compound	symmetry	observed	functional	remark	result
Ca₃La₆BC₂Pb₃	C2/m	-	GGA-PBEsol	-	enthalpy of formation -0.4 eV/atom
WRh4Al3	I4/mmm	-	PET-OMat-S (machine-learned potential)	doubtful: the cell is unstable against strain in DFT	c11 320.4 GPa; c12 119.4 GPa; c13 160.5 GPa; c33 316.7 GPa; c44 82.38 GPa
NiSi (nickel monosilicide)	P2₁/c	NiSi (Pnma): band gap 0 eV (a metal, no gap)	GGA-PBEsol	-	theoretical E_gap 0.0 eV
Cd2Mg5S4Se3	R3m	-	mBJ	-	electron band mass 0.39 m0